{"formula": "hexagonal RhCo", "sg": "P6̄m2", "xc": "WC+SOC", "net spin moment [μB per atom]": 1.19}
{"formula": "scacchite (MnCl₂)", "xc": "rSCAN", "remark": "not the ground state", "net spin moment [μB per atom]": 1.67}
{"formula": "KGdCr2O6", "sg": "P4/mmm", "case": "on the lattice of KGdMo2O6", "xc": "GGA-PBE", "net spin moment [μB per atom]": 1.10}
{"formula": "Fe2B", "sg": "I4/mcm", "experiment": "saturation moment per atom = 1.27 μB (CuAl2 type)", "xc": "r²SCAN", "net spin moment [μB per atom]": 1.52}
{"formula": "hexagonal CrTaSe₂Te₂", "sg": "P6̄m2", "xc": "GGA-PBEsol", "remark": "not the ground state", "net spin moment [μB per atom]": 0.31}
{"formula": "orthorhombic CuInF₄", "sg": "Cmmm", "case": "[010]–[100] shear strain: +5.4%", "xc": "PBE+U", "net spin moment [μB per atom]": 0.02}
{"formula": "NaCoO2", "sg": "Pmmn", "case": "+2% uniaxial strain along [001]", "xc": "GGA-PBE", "net spin moment [μB per atom]": 0.50}
{"formula": "V2ReOsO8", "sg": "P21/m", "xc": "r²SCAN", "net spin moment [μB per atom]": 0.25}
{"formula": "trigonal Fe₅Co", "sg": "P3̄m1", "xc": "GGA-PBEsol", "remark": "doubtful", "net spin moment [μB per atom]": 1.17}
{"formula": "Heusler MnCo2Ga", "sg": "Fm-3m", "experiment": "saturation moment per atom = 1.035 μB (5 K, magnetometry)", "xc": "GGA-PBE", "net spin moment [μB per atom]": 1.03}
{"formula": "rock-salt EuTe", "xc": "r²SCAN", "net spin moment [μB per atom]": 3.50}
{"formula": "cubic VMn₂Tl", "sg": "Fm3̄m", "xc": "GGA-PBEsol", "remark": "doubtful", "net spin moment [μB per atom]": 1.02}
{"formula": "orthorhombic ScCoPd", "sg": "Imma", "xc": "GGA-PBE", "net spin moment [μB per atom]": 0.33}
{"formula": "orthorhombic MnRu₃Si₃", "sg": "Pnma", "xc": "GGA-PBE", "net spin moment [μB per atom]": 0.25}
{"formula": "orthorhombic MnFePtNi", "sg": "Pmmm", "case": "biaxially strained by +3% in the (010) plane, cell otherwise fixed", "xc": "GGA-PBE", "remark": "not the ground state", "net spin moment [μB per atom]": 1.59}
{"formula": "VOCl", "case": "2D form, +2% in-plane biaxial strain", "xc": "vdW-DF-C09", "net spin moment [μB per atom]": 0.67}
{"formula": "Co3Pt2Ni3", "sg": "P-4m2", "case": "+1.6% biaxial strain in the (001) plane", "xc": "LDA (VWN)", "net spin moment [μB per atom]": 0.94}
{"formula": "Ba3LaMn2O8", "sg": "Amm2", "xc": "r²SCAN", "net spin moment [μB per atom]": 0.50}
{"formula": "CsCl-type GdAu", "case": "under 4 GPa", "xc": "GGA-PBE", "net spin moment [μB per atom]": 3.55}
{"formula": "tetragonal Ti₄Co₅Ni", "sg": "P4/mmm", "case": "biaxially strained by +1% in the (110) plane, cell otherwise fixed", "xc": "GGA-PBEsol", "remark": "doubtful", "net spin moment [μB per atom]": 0.10}
{"formula": "trigonal CoZn₅O₆", "sg": "P3m1", "xc": "HSEsol", "net spin moment [μB per atom]": 0.25}
{"formula": "trigonal LiTiTe₂", "sg": "P3̄m1", "xc": "LDA", "net spin moment [μB per atom]": 0.00}
{"formula": "orthorhombic CsMnZrF₇", "sg": "Cmcm", "xc": "PBE+U", "net spin moment [μB per atom]": 0.50}
{"formula": "tetragonal Ti₃CrGaAl₁₁", "sg": "P4mm", "xc": "GGA-PBE", "net spin moment [μB per atom]": 0.12}